DFT results

Task: estimate the PBEsol+DMFT result for Ba2 Cu1 Ni3 P8 in #115 (-3.6% uniaxial strain along [110]).
Answer: maximum PM-phase persistent d-shell moment 0.049 μ_B, largest instantaneous d-shell magnetic moment 0.974 μ_B and mass enhancement m*/m 1.118

Task: estimate the mBJ result for Hg1 O6 Si2 Zn1 in #156.
Answer: electron effective mass m* 0.29 m_0

Task: estimate the MACE-MPA-0 (machine-learned potential) result for Cd2 O4 Sn1 in #70.
Answer: softest optical mode frequency at q = 0 (negative if unstable) 41.02 cm^-1

Task: estimate the SevenNet-l3i5+D3(BJ) (machine-learned potential) result for O2 Sc1 in #12 (-2.4% biaxial strain in the (001) plane).
Answer: volume 10.3 Å³/atom

Task: estimate the r2SCAN result for Al1 Co1 Ir1 Ti1 in #216.
Answer: calculated Eg 0.00 eV

Task: estimate the SevenNet-0+D3(BJ) (machine-learned potential) result for N8 Si5 Zr1 in #216.
Answer: ΔHf -1.05 eV/atom

Q: What does PBEsol+DMFT give for Co1 Hf3 S1 Se1 Ti3 in #174 (+1.6% biaxial strain in the (0001) plane)?
A: The maximum PM-phase persistent d-shell moment is 0.115 μ_B, the largest instantaneous d-shell magnetic moment is 1.615 μ_B and the mass enhancement m*/m is 1.152.

Q: What does mTASK give for Cd1 Ga1 Li1 Se4 Zn1 in #82?
A: The electron effective mass m* is 0.24 m_0.

Task: estimate the r2SCAN result for TaCo4Au in F-43m (spins alternating (001) planes).
Answer: volume 12.6 Å³/atom

Q: What does optB88-vdW give for Y6N5F in C2/m (+2% biaxial strain in the (001) plane)?
A: The DOS within ~0.4 eV of EF is 0.218 states/eV per atom.

Task: estimate the r2SCAN result for Bi1 Cl6 Ga1 in #148.
Answer: Voigt–Reuss–Hill shear modulus 18.81 GPa, aggregate Young's modulus Y (VRH) 46.57 GPa, stiffness matrix element C11 50.87 GPa, stiffness matrix element C12 10.14 GPa and stiffness matrix element C13 22.30 GPa

Q: What does PET-OMat-S (machine-learned potential) give for LaZnGa in Imm2?
A: The ΔHf is -0.55 eV/atom.

Task: estimate the PBEsol result for Cu3 Mo4 Ni3 in #156.
Answer: ρ 9.593 g/cc, average nearest-neighbor distance 2.532 angstrom, unit cell dimension a 2.652 angstrom, c 21.32 angstrom and mean distance between the copper site and the 12 closest atoms 2.606 angstrom

Q: What does PBEsol give for Au1 Pt2 Te6 in #162?
A: The stiffness matrix element C33 is 81.80 GPa, the stiffness matrix element C44 is 41.40 GPa, the ν (Hill average) is 0.283, the polycrystalline longitudinal sound velocity is 3.445 km s⁻¹, the isotropic aggregate VS is 1.895 km s⁻¹ and the Debye temperature derived from elastic moduli is 216.2 K.

Q: What does MS-PBEl give for Au1 Nb6 Ta1 in #38?
A: The DOS within ~0.2 eV of EF is 0.806 states/eV per atom.

Q: What does PBEsol give for MgNi5Sn in P4/mmm (on the lattice of MgPd5Sn)?
A: The stiffness matrix element C13 is 33.66 GPa, the stiffness matrix element C33 is 68.29 GPa, the stiffness matrix element C44 is 32.08 GPa, the largest local spin magnetic moment μ_spin is 0.373 μ_B, the ν (Hill average) is 0.246 and the polycrystalline longitudinal sound velocity is 3.313 km s⁻¹.

Q: What does LDA give for HfTaSnS6 in P3m1 (on the lattice of HfTaSnSe6)?
A: The calculated Eg is 0.00 eV.

Task: estimate the r2SCAN+D3(BJ) result for Hf4Se5S3 in Pm (Pm order with 54% unlike pairs).
Answer: volume 24.5 Å³/atom

Task: estimate the r2SCAN+rVV10 result for C3 Ge2 Hf1 Si4 in #44.
Answer: volume 14.5 Å³/atom

Q: What does M11 give for Li3VO4 in I4/mmm?
A: The calculated lowest direct band-gap energy E_dir is 6.700 eV.
When Li3VO4 (Pmn21) is measured, the optical gap is 3.87 eV (single crystal, UV-visible transmission edge).

Task: estimate the optB86b-vdW result for Ne in #229 (at 2 GPa) (remark: doubtful).
Answer: hole eff. mass (directional harmonic avg.) 4.392 m_0

Q: What does HSE06 give for ZrCoSi in Pnma (+1.2% biaxial strain in the (010) plane)?
A: The volume is 14.7 Å³/atom.

Q: What does PBEsol give for Br2 Cl4 Pb3 in #164?
A: The stiffness matrix element C33 is 43.99 GPa, the stiffness matrix element C44 is 18.18 GPa, the ν (Hill average) is 0.372, the polycrystalline longitudinal sound velocity is 3.048 km s⁻¹, the isotropic aggregate VS is 1.378 km s⁻¹ and the Debye temperature derived from elastic moduli is 150.4 K.

Q: What does HSE06 give for Se8 W1 Zr3 in #166 (remark: doubtful: it includes the strain energy of another functional's geometry)?
A: The ΔHf is -1.13 eV/atom.